DFT results

With HSE06, we obtain for Cs$_4$TlCl$_5$ (space group I4) a computed band gap of 5.3 eV.
With r²SCAN+rVV10, we obtain for ordered Sn$_{0.125}$Si$_{0.375}$Ge$_{0.5}$ (space group P3m1) a computed band gap of 0.0 eV.
Calculations on alpha-V2O5 (space group Pmmn) (+3% biaxial strain in the (100) plane, other dimensions held) with HSE06 yield a computed band gap of 3.5 eV. When unstrained V2O5 (Pmmn) is measured, the band gap is 2.3 eV.
Calculations on ordered AlP$_{0.8}$As$_{0.2}$ (space group Imm2) (external pressure of 4 GPa) with PBEsol yield a computed band gap of 1.2 eV.
With DD-PBE0, we obtain for Sr$_2$ZrMnO$_6$ (space group Fm-3m) (remark: not the ground state) a computed band gap of 3.3 eV.
Calculations on ordered Hf$_{1.5}$ZrTi$_{0.5}$Sn (space group Fmmm) with HISS yield a computed band gap of 0.0 eV.
With HSE06, we obtain for Al$_2$In$_2$N$_2$PAs (space group Pmm2) (biaxially strained by -1% in the (100) plane) a computed band gap of 0.0 eV.
With PBEsol, we obtain for LaAlTa$_2$O$_8$ (space group Imm2) a computed band gap of 3.0 eV.
With HSE06, we obtain for Sr2Cd3O5 (space group Immm) (remark: doubtful) a computed band gap of 0.8 eV.
Calculations on Sr$_3$Bi$_2$Se$_6$ (space group R-3m) (-1.5% strain along the [1-100] axis, no transverse cell relaxation) with vdW-DF-cx yield a computed band gap of 0.7 eV.
With GFN1-xTB (tight binding), we obtain for ordered Sn$_{0.125}$Si$_{0.875}$ (space group P-4m2) (lattice parameters set to GeSi$_7$ values) (remark: doubtful: the gap is so narrow that the bands may be crossed or inverted) a computed band gap of 0.1 eV.
Calculations on TiNiGa (space group P-62m) (biaxially strained by -1% in the (10-10) plane) with HSE06 yield a computed band gap of 0.0 eV.
Calculations on monoclinic Hg3SSeTe (space group Cm, #8) (same cell size and shape as Cd3SSeTe) with HSE06 yield a computed band gap of 0.0 eV.
Calculations on fluorite-type platinum dialuminide (-1.2% strain applied along the [111] axis) with r²SCAN yield a computed band gap of 0.0 eV. Experiment gives unstrained PtAl2 (Fm-3m) a band gap of 0 eV (a metal, no gap).
With MN12-SX, we obtain for Cs$_2$PbI$_4$ (space group C2/m) a computed band gap of 3.3 eV.
With HSE06, we obtain for MnPd2In (space group Fm-3m) (-0.75% biaxial strain in the (001) plane) a computed band gap of 0.0 eV.
Calculations on KCaBr3 (space group Cmcm) (-2.25% biaxial strain in the (001) plane, other dimensions held) with DD-r²SCANH yield a computed band gap of 7.5 eV.
Calculations on CaZnSn (space group P6$_3$mc) (external pressure of 1 GPa) with HSE06 yield a computed band gap of 0.0 eV.
Calculations on Hf2TaCN2 (space group I4mm) (on the lattice of Hf2ZrCN2) with MS2 yield a computed band gap of 0.0 eV.
With r²SCAN, we obtain for FrBa2F5 (space group I4/mmm) (on the lattice of FrPb2F5) a computed band gap of 6.6 eV.
With HSE06, we obtain for NaSrZnAs (space group Imm2) a computed band gap of 0.7 eV.
Calculations on ordered In$_{0.25}$Al$_{0.75}$P$_{0.5}$As$_{0.5}$ (space group P-4m2) (+1% strain applied along the [110] axis) with mTASK yield a computed band gap of 2.4 eV.
With PBEsol, we obtain for B$_6$As$_3$PSb$_2$ (space group P1) a computed band gap of 0.7 eV.
With HSE06, we obtain for ordered Sc$_2$Se$_{2.5}$S$_{0.5}$ (space group Fdd2) a computed band gap of 1.3 eV.
With HSEsol, we obtain for YC$_6$ (space group R-3m) (lattice parameters set to CaC$_6$ values) a computed band gap of 0.0 eV.
With HSE06, we obtain for orthorhombic SrCuO$_2$ (biaxially strained by -1% in the (010) plane) (remark: doubtful: a missing or small moment may come from starting with too little spin, or none) a computed band gap of 0.0 eV. When unstrained SrCuO2 (Cmcm) is measured, the band gap is 1.42 eV (single crystal, 300 K, polarized absorption).
Calculations on Zr$_3$Te$_2$Se (space group R32) with r²SCAN+SOC yield a computed band gap of 0.0 eV.
With PBEsol+SOC, we obtain for half-Heusler YNiSb (biaxially strained by -3.6% in the (001) plane) a computed band gap of 0.2 eV.
Calculations on Pb$_2$CdI$_6$ (space group P-31m) (biaxially strained by -0.75% in the (0001) plane) with r²SCAN+D3(BJ) yield a computed band gap of 2.6 eV.
Calculations on ordered Sc$_{0.5}$In$_{0.25}$Al$_{0.25}$N (space group P2/m) (+3.6% strain applied along the [100] axis) with DD-RSH-CAM yield a computed band gap of 2.8 eV.
Calculations on In2AlGaN3P (space group Cm) with HSE06 yield a computed band gap of 0.0 eV.
With PBEsol+DMFT, we obtain for TaCo (space group Pm-3m) (remark: not the ground state) a computed band gap of 0.0 eV.